intermetallic Mg3In2 (R-3m) was studied in PET-OMAD-S (machine-learned potential), where its E_f equals 0.0 eV/atom.
Within PET-OMAD-S (machine-learned potential), ordered Cs0.5K0.5Br (P4/mmm) is found to have a transverse elastic wave velocity in the polycrystal of 1.383 km/s and a ΘD (elastic) of 132.2 K.
Within HSE06@PBE, fluorite-type HgF2 is found to have a theoretical Eg (direct) of 2.970 eV.
sodium phosphide (NaP3) (R-3m) was studied in HSE06@PBE, where its theoretical band-gap energy equals 1.2 eV.
hafnium molybdenum tungsten carbide (HfMoWC2) (R3m) was studied in PBE+rVV10L, where its theoretical band-gap energy equals 0.0 eV.
Within GGA-PBEsol, titanium molybdenum nitride (TiMoN2) (P-6m2) is found to have an average volume per atom of 10 A^3/atom.
baddeleyite (ZrO2) (at a pressure of 3 GPa) was studied in GGA-PBEsol, where its lattice constant a equals 5.087 Å, its cell length b equals 5.216 Å, its c lattice constant equals 5.231 Å, its density ρ equals 5.972 g/cm3, its average nearest-neighbour interatomic distance equals 2.076 Å and its shortest bond length from O to its first coordination sphere equals 2.046 Å. Measurements on ZrO2 (P21/c) find a = 5.151, b = 5.212, c = 5.317 Å (high-resolution neutron powder diffraction, on the paper's own axes). Measurements on ZrO2 (baddeleyite, P21/c) at ambient pressure find a density of 5.89 g/cm³ (specific gravity).
intermetallic TiRuNiAl (P4mm) was studied in AM05, where its electronic DOS in a window of about ±0.2 eV centered on the Fermi energy equals 0.367 states/eV per atom and its mean carrier speed at the Fermi energy equals 3.894 10⁵ m/s.